{"compound": "PdPtLiZn", "space_group": "I4/mmm, No. 139", "method": "r2SCAN+SOC", "atomic volume [Å^3/atom]": 13}
{"compound": "MnGe", "space_group": "P213", "system": "-1.5% uniaxial strain along [001]", "method": "PBEsol", "atomic volume [Å^3/atom]": 13}
{"compound": "Co8Mn3AlGa4", "space_group": "Pm-3m, No. 221", "method": "SevenNet-0 (machine-learned potential)", "atomic volume [Å^3/atom]": 12}
{"compound": "Cu2ZnSnS2Se2", "space_group": "C2", "method": "GAM", "atomic volume [Å^3/atom]": 23}
{"compound": "TaLi5Zn4", "space_group": "P4/mmm, No. 123", "method": "PBEsol", "atomic volume [Å^3/atom]": 15}
{"compound": "Lu3O4At", "space_group": "P4/mmm", "method": "r²SCAN", "atomic volume [Å^3/atom]": 18}
{"compound": "PtCoSi4", "space_group": "R-3m, No. 166", "method": "r²SCAN", "atomic volume [Å^3/atom]": 14}
{"compound": "Y3AlTe6", "space_group": "R-3, No. 148", "system": "external pressure of 1 GPa", "method": "r²SCAN", "atomic volume [Å^3/atom]": 32}
{"compound": "Ti2NiAl3", "space_group": "Cmmm, No. 65", "method": "r²SCAN", "atomic volume [Å^3/atom]": 15}
{"compound": "Co2Ga3", "space_group": "P-3m1, No. 164", "system": "+1% uniaxial deformation along [0001]", "method": "PBEsol", "atomic volume [Å^3/atom]": 14}
{"compound": "beta-cristobalite-like carbon dioxide", "expt.": "CO2 (Pa-3): volume = 14.82 Å³/atom (150 K, diffraction)", "method": "HSE06", "atomic volume [Å^3/atom]": 8}
{"compound": "Zr12In2SnBi", "space_group": "Fm-3", "method": "PET-MAD-S 1.6 (machine-learned potential)", "atomic volume [Å^3/atom]": 23}
{"compound": "LuSe5", "space_group": "Cmcm, No. 63", "system": "under biaxial strain of -1.5% in the (010) plane", "method": "rev-vdW-DF2", "atomic volume [Å^3/atom]": 26}
{"compound": "SrNbS3", "space_group": "Pm-3m", "method": "r²SCAN", "atomic volume [Å^3/atom]": 23}
{"compound": "C20H8S2", "space_group": "P2_1/c, No. 14", "system": "external pressure of 4.5 GPa", "expt.": "C20H8S2 (P21/c) at ambient pressure: volume = 10.75 Å³/atom (173 K, diffraction)", "method": "r2SCAN+D3(BJ)", "atomic volume [Å^3/atom]": 9}
{"compound": "Hg5ZnS2Te4", "space_group": "P3m1", "method": "PET-OMat-S (machine-learned potential)", "atomic volume [Å^3/atom]": 32}
{"compound": "Lu8O8H7F", "space_group": "R3m, No. 160", "system": "external pressure of 15 GPa", "method": "PBEsol", "atomic volume [Å^3/atom]": 11}
{"compound": "Sc4C2SbAs", "space_group": "P-6m2, No. 187", "system": "under biaxial strain of +1% in the (11-20) plane", "method": "r²SCAN", "atomic volume [Å^3/atom]": 17}
{"compound": "BaTl2O4", "space_group": "Cmcm, No. 63", "system": "+1.5% uniaxial deformation along [001]", "method": "r²SCAN", "atomic volume [Å^3/atom]": 16}
{"compound": "BaTiAs2O8", "space_group": "C2/m", "method": "PBEsol", "atomic volume [Å^3/atom]": 15}
{"compound": "V2Mn3CoSi2", "space_group": "R3m", "method": "r²SCAN", "atomic volume [Å^3/atom]": 11}
{"compound": "Ir4Pt6Ni2CuAu3", "space_group": "P1, No. 1", "method": "HSE06", "atomic volume [Å^3/atom]": 15}
{"compound": "Na2AlH5", "space_group": "P4/mmm, No. 123", "system": "under biaxial strain of +1.2% in the (110) plane", "method": "LDA", "atomic volume [Å^3/atom]": 11}
{"compound": "RuCuAl", "space_group": "Imma", "system": "-0.5% uniaxial strain along [001]", "method": "PET-OMat-S (machine-learned potential)", "atomic volume [Å^3/atom]": 13}
{"compound": "MgZn6S6Se", "space_group": "R3m, No. 160", "system": "external pressure of 0.5 GPa", "method": "PET-OMat-S (machine-learned potential)", "atomic volume [Å^3/atom]": 21}
{"compound": "Ca2FeO3Cl", "space_group": "P4/nmm", "system": "+1% biaxial strain in the (001) plane", "expt.": "unstrained Ca2FeO3Cl (P4/nmm): volume = 14.44 Å³/atom (diffraction)", "method": "r²SCAN", "atomic volume [Å^3/atom]": 15}
{"compound": "ordered In0.5Ga0.5S0.25Se0.75", "space_group": "Pm, No. 6", "system": "under biaxial strain of -3.6% in the (001) plane", "method": "PET-OMAD-S+D3(BJ) (machine-learned potential)", "atomic volume [Å^3/atom]": 23}
{"compound": "Ni7Sb", "space_group": "P-6m2, No. 187", "method": "SevenNet-0 (machine-learned potential)", "atomic volume [Å^3/atom]": 12}
{"compound": "BeSnGe2P4", "space_group": "I-4, No. 82", "method": "TM", "remark": "doubtful: it relaxed to a cell whose proportions differ from the given one's by over 8%", "atomic volume [Å^3/atom]": 20}
{"compound": "C18H10Br2O2S2", "space_group": "P2_1/c, No. 14", "method": "r2SCAN+D3(BJ)", "atomic volume [Å^3/atom]": 12}
{"compound": "Hf2TiPd2Ni2Sb4", "space_group": "Pm, No. 6", "system": "external pressure of 16 GPa", "method": "PBEsol", "atomic volume [Å^3/atom]": 17}
{"compound": "SrCu2O3", "space_group": "Pmmn, No. 59", "system": "-2% uniaxial deformation along [001]", "method": "PET-OMat-S (machine-learned potential)", "atomic volume [Å^3/atom]": 13}